First-principles data

Formula; Symmetry; Case; Functional; Remark; Magnetic moment [μB per atom]; observed
HfPtS8V2; C2/m; -; PBEsol+SOC; -; 0.2; -
wolframite NiO4W; -; (010) biaxial strain, ε = -0.75%; r²SCAN+rVV10; not the ground state; 0.3; -
Li2ReCl6; R-3; -; DD-r²SCANH; -; 0.3; -
Co4Ni; I4/m; -; PBEsol+SOC; -; 1.4; -
Cu2O6SiSn; Pmm2; +2.25% shear, axes [100] and [010]; SCAN; not the ground state; 0.2; -
Co3Ni2Pd; P-6m2; -1.5% equibiaxial strain in (11-20), other strain components zero; PBEsol; -; 1.1; -
ClSeV; C2/m; constrained to the VSCl lattice; rVV10; -; 0.1; -
FeGaMn2; P4/mmm; -; BEEF-vdW; -; 1.7; FeGaMn2 (tetragonal Heusler (D0_22-type), I4/mmm): saturation moment per atom 0.1775 μB (5 K, magnetometry)
L21 Co2GeMn; -; under 2.5 GPa; HSE06; -; 1.3; Co2GeMn (Fm-3m) at ambient pressure: saturation moment per atom 1.272 μB (polycrystal, saturation magnetisation from M-H loops at 5 K)
Fe3Ge; Pm-3m; (001) biaxial strain, ε = -0.8%; r²SCAN; -; 2.0; unstrained Fe3Ge (cubic L1_2 (ε1), Pm-3m): saturation moment per atom 1.65 μB (0 K)
HgMnS2; P3m1; -; HISS; -; 1.2; -
Co2InTi; Fm-3m; constrained to the HfCo2In lattice; PBEsol+SOC; -; 0.3; -
Heusler AlCo2Nb; Fm-3m; +1.6% equibiaxial strain in (001), other strain components zero; rSCAN; -; 0.5; unstrained AlCo2Nb (Fm-3m): saturation moment per atom 0.3375 μB
Mn2C; I4/mcm; on the lattice of Mn2B; r²SCAN; -; 1.3; -
CrPt3; Pm-3m; constrained to the CrAu3 lattice; rMGGAC; -; 0.9; CrPt3 (Pm-3m): net moment 0.63 μB/atom (from the magnetisation, on an annealed alloy)
Sr2Co6AlGa3; P-6m2; -; vdW-DF; -; 0.3; -
CoNiO2Te2; P4mm; -; PBEsol; -; 0.1; -
F2Fe2OPb2S2; I4/mmm; -3% equibiaxial strain in (001), other strain components zero; HISS; -; 0.9; -
L12 GaNi3; -; -; AM05; -; 0.2; "GaNi3 (Pm-3m): saturation moment per atom 0.122 μB (doped with 1 at.% Fe; printed per Fe atom, magnetization)"
Co5Al2In; I4/mmm; -; HSE06; -; 1.1; -
CoIrMnSn; Pmmm; -; WC; -; 1.1; -
TaRu3Co2; P-6m2; -; PBEsol; -; 0.4; -
CrGaNb2O8; C2/m; -; PBEsol; -; 0.2; -
IrMnO3; R-3; -; vdW-DF2; not the ground state; 0.0; -
Mn4NiPt3; P4/mmm; constrained to the Mn4Co3Ni lattice; r²SCAN; -; 2.2; -
Hf2ZrVN4; P4mm; -; r²SCAN; not the ground state; 0.3; -
O5VW; Amm2; constrained to the RuWO5 lattice; PBEsol; -; 0.1; -
GdRbS2; R-3m; -; LDA+U; -; 1.8; -
AlCoMn2; F-43m; +3% shear, axes [110] and [001]; r²SCAN; doubtful: the run may have ended in a false, metastable or unconverged electronic or spin state; 2.0; unstrained AlCoMn2 (F-43m): saturation moment per atom 0.5 μB (polycrystal, 5 K, SQUID magnetometry)
La2Mn2O3Te2; I4/mmm; -2.4% equibiaxial strain in (100), other strain components zero; TPSS; -; 0.0; -
anti-ThCr2Si2-type BiGd2O2; -; (001) biaxial strain, ε = -2%; HSE06; -; 2.8; -
CaCo3SnGe; P-6m2; on the lattice of CaRh3SnGe; PBEsol+SOC; doubtful; 0.1; -